Computed values

SnSi4Ge5 [R3m] by TPSS => density of states within about 0.2 eV of the Fermi energy 0.061 states/eV per atom
GaLiO$_2$ [P4mm] by PBE+D3(BJ) (remark: doubtful) => density of states within about 0.2 eV of the Fermi energy 0.020 states/eV per atom
Ge$_2$NiPt$_3$Si$_2$ [Pm], +3% biaxial strain in the (001) plane, other dimensions held by DFT-PBEsol => density of states within about 0.2 eV of the Fermi energy 0.277 states/eV per atom, energy difference ΔE with respect to the unstrained lattice 29.61 meV per atom, average of the two in-plane principal stresses (tension taken as positive) 10.05 GPa
CuO$_2$Sn, sheet, +1.6% uniaxial strain along a shortest lattice vector, other dimensions held by DFT-PBE (remark: doubtful) => density of states within about 0.2 eV of the Fermi energy 0.239 states/eV per atom
In$_4$PSb$_3$ [P3m1], +1.6% biaxial strain in the (0001) plane, other dimensions held by DFT (LDA) => density of states within about 0.2 eV of the Fermi energy 0.065 states/eV per atom
Co$_3$Mn [Pm$\bar{3}$m] by rev-vdW-DF2 => density of states within about 0.2 eV of the Fermi energy 1.434 states/eV per atom, Fermi velocity averaged over the Fermi surface 2.688 10⁵ m/s, DOS spin polarization near E$_F$ 34.70 %, maximum spin magnetic moment on a single atom 2.156 μ_B; vs expt.: Co0.75Mn0.25 (alloy, Fm-3m): ordered moment 0.6 μB (for Co, average moment)
CoGeNiSi [P2$_1$], +3% biaxial strain in the (010) plane by DFT-PBE => density of states within about 0.2 eV of the Fermi energy 0.477 states/eV per atom
N$_2$RuZr [P4/mmm] by DFT-r2SCAN => density of states within about 0.2 eV of the Fermi energy 0.559 states/eV per atom, Fermi velocity averaged over the Fermi surface 3.434 10⁵ m/s, DOS spin polarization near E$_F$ -48.70 %, maximum spin magnetic moment on a single atom 0.352 μ_B
RhCoAu2 [C2/m], on the lattice of RhCoPt2 by DFT-r2SCAN => density of states within about 0.2 eV of the Fermi energy 0.861 states/eV per atom, Fermi velocity averaged over the Fermi surface 3.697 10⁵ m/s, DOS spin polarization near E$_F$ -62.53 %, maximum spin magnetic moment on a single atom 2.119 μ_B
Nb$_2$Ru$_2$TaW [P4mm], +1.5% biaxial strain in the (110) plane, other dimensions held by TPSS => density of states within about 0.2 eV of the Fermi energy 0.871 states/eV per atom
GaI$_2$NbP$_2$ [P2/m] by PBE+D3(BJ) => density of states within about 0.2 eV of the Fermi energy 0.528 states/eV per atom
Si3Ge2Sn [P3m1], -2.4% biaxial strain in the (10-10) plane by LAK => density of states within about 0.2 eV of the Fermi energy 0.049 states/eV per atom